In the lab, unstrained NaNO3 (R-3c) shows a density of 2260 kg/m³ (solid). In the lab, unstrained NaNO3 (soda-niter, R-3c) shows a = 5.08, c = 16.84 Å. Calculations on nitratine (NaNO3) (space group R-3c) (-2.4% biaxial strain in the (0001) plane) with PBEsol yield a lattice parameter a of 4.990 angstrom, a unit-cell parameter c of 16.95 angstrom, a volumetric mass density of 2.317 g cm⁻³, an average distance from each atom to its closest neighbor of 1.481 angstrom, a minimum first-shell distance around O of 1.260 angstrom and a maximum first-shell bond length around oxygen of 1.260 angstrom. Calculations on SnPtS4 (space group P2/m) with PET-MAD-S 1.6+D3(BJ) (machine-learned potential) yield a min. optical phonon freq. at Γ (imag. as negative) of 102.0 1/cm. Calculations on cryolite-type Na3LuF6 (space group P21/c) with r2SCAN yield an E_form of -3.50 eV atom⁻¹. With GLLB-SC, we obtain for CaMg2Bi2 (space group P-3m1) (-4.5% strain along the [11-20] axis, no transverse cell relaxation) a computed electronic band gap of 1.35 eV. Experimentally, K2PdC2 (P-3m1) has a = 5.106 Å (298 K, neutron powder diffraction). With PBEsol, we obtain for K2PdC2 (space group P-3m1) a volumetric mass density of 2.953 g cm⁻³, an average distance from each atom to its closest neighbor of 2.098 angstrom, a lattice parameter a of 5.092 angstrom, a unit-cell parameter c of 5.226 angstrom and a ⟨dNN⟩ (K site, 3-fold coordination) of 2.984 angstrom. Calculations on AgCd2CCl (space group Imma) (Ima2 order) with optB88-vdW (remark: doubtful: it includes the strain energy of another functional's geometry) yield an E_form of 0.21 eV atom⁻¹. With PBEsol, we obtain for SrPbZrTiO6 (space group Pmm2) an atomic volume of 13.3 Å^3/atom. With PBE, we obtain for Ba2InNbO6 (space group P4/mmm) (at 6 GPa) an atomic volume of 14.3 Å^3/atom. Calculations on TePF (space group P-6m2) with r2SCAN+rVV10 yield an average DOS within approximately ±0.2 eV of the Fermi level of 0.386 states/eV per atom. With PBEsol, we obtain for InFeNAs (space group P3m1) (remark: doubtful: the cell is unstable against strain in DFT) an elastic constant C11 of 177.6 GPa, an elastic constant C12 of 116.6 GPa, an elastic constant C13 of 34.68 GPa, an elastic constant C33 of 145.3 GPa and an elastic constant C44 of -34.85 GPa. With PBEsol, we obtain for CoNi2Ge6 (space group I4/mmm) (-1% biaxial strain in the (001) plane) an average DOS within approximately ±0.2 eV of the Fermi level of 0.382 states/eV per atom, a strain energy Es of 1.531 meV/atom and an average in-plane normal stress (+ tensile, − compressive) of -1.603 GPa. As measured, unstrained Ta5Si3 (I4/mcm) has a volume of 15.44 Å³/atom (diffraction). With PET-OMat-S (machine-learned potential), we obtain for α-Ta5Si3 ((001) in-plane biaxial strain of -0.8%) an atomic volume of 15.9 Å^3/atom.